the zinc manganese phosphide ZnMnP (space group P4/nmm) was studied in r2SCAN, where its volume equals 13.5 Å³/atom.
Within PBEsol, half-Heusler TiFeTe is found to have a volume of 16.3 Å³/atom.
Within PET-OMAD-S (machine-learned potential), the lithium cadmium phosphide LiCdP (space group P63mc) is found to have a volume of 18.3 Å³/atom.
Within MACE-MPA-0 (machine-learned potential), ferroelectric LiTaO3 is found to have a volume of 10.9 Å³/atom. As measured, LiTaO3 (R3c) has a volume of 10.56 Å³/atom (diffraction).
Within PET-OMAD-S (machine-learned potential), the Au-Cu-In compound AuCu4In3 (space group Pmm2) is found to have a volume of 17.7 Å³/atom.
In2Ga6Se7S (space group P3m1) (-0.5% biaxial strain in the (0001) plane) was studied in HSE06+D3(BJ), where its volume equals 24.2 Å³/atom.
the Rh-Al compound RhAl (space group P2/m) was studied in N12, where its volume equals 13.7 Å³/atom.
MgTi5 (space group P-6m2) (at 10 GPa) was studied in LDA, where its volume equals 15.6 Å³/atom.
Ag2ZnGeTe4 (space group I-42m) was studied in rev-vdW-DF2, where its volume equals 31.7 Å³/atom.
Within LDA, the Be-Ta compound Be2Ta (space group P6/mmm) is found to have a volume of 11.0 Å³/atom.
Within vdW-DF-C09, the barium yttrium oxide Ba3Y4O9 (space group R3) (remark: doubtful) is found to have a volume of 16.8 Å³/atom.
the Zr-Ti-Ag-Cu compound Zr3TiAg2Cu2 (space group I4mm) was studied in PET-OMat-S (machine-learned potential), where its volume equals 18.2 Å³/atom.
Within TM, Zr4N3O (space group Cmmm) is found to have a volume of 12.1 Å³/atom.
ZnCdSeTe (space group R3m) was studied in r2SCAN, where its volume equals 28.7 Å³/atom.
Ba3Sr3S2Se4 (space group C2) was studied in PBEsol, where its volume equals 31.3 Å³/atom.
Al3B3As4Sb2 (space group P3m1) (+1.5% equibiaxial strain in (0001)) was studied in PBEsol (remark: doubtful: the k-mesh, or the interpolation on it, may be too coarse), where its volume equals 20.0 Å³/atom.
Within PBEsol, the Co-Pd-Pt compound Co2PdPt5 (space group I4/mmm) is found to have a volume of 14.0 Å³/atom.
the gallium sulfide Ga2S3 (space group Imm2) was studied in LDA, where its volume equals 20.6 Å³/atom. As measured, Ga2S3 (Cc) has a volume of 21.34 Å³/atom (294 K, diffraction).
Within r2SCAN, the Zr-Ni-Al compound ZrNi2Al (space group Fm-3m) is found to have a volume of 14.1 Å³/atom.
L12 CrPd3 (space group Pm-3m) was studied in SCAN+rVV10 (remark: not the ground state), where its volume equals 14.4 Å³/atom.
Within r2SCAN, the Nb-Zn-Ga compound NbZn2Ga (space group P4/mmm) is found to have a volume of 15.0 Å³/atom.
Within r2SCAN, the bismuth nitride Bi2N (space group I41/amd) is found to have a volume of 21.4 Å³/atom.
the molybdenum carbide Mo2C (space group P-3m1) was studied in HSE06, where its volume equals 12.2 Å³/atom.
Within r2SCAN, the indium gallium aluminum arsenide In2GaAlAs4 (space group P3m1) is found to have a volume of 25.6 Å³/atom.
Within PET-OMAD-S (machine-learned potential), the zirconium titanium bismuth antimonide Zr2Ti2BiSb (space group I4mm) is found to have a volume of 20.5 Å³/atom.
the titanium carbide Ti3C (space group Immm) was studied in r2SCAN, where its volume equals 14.6 Å³/atom.
Within OFR2, SrSbBiO6 (space group P312) (+3% axial strain in the [11-20] direction) is found to have a volume of 15.4 Å³/atom.
Within r2SCAN, the Ca-Ni-Ga compound CaNi2Ga (space group R-3m) is found to have a volume of 17.8 Å³/atom.
Pt2CuAl (space group P4/mmm) was studied in MS-PBEl, where its volume equals 13.6 Å³/atom.
the lithium gold arsenide LiAuAs2 (space group C2/m) was studied in r2SCAN, where its volume equals 21.2 Å³/atom.
La3Tl2Zn (space group P-3m1) was studied in PET-OMat-S (machine-learned potential), where its volume equals 30.3 Å³/atom.
Within GFN1-xTB (tight binding), Ga4P3As (space group P-43m) is found to have a volume of 22.9 Å³/atom.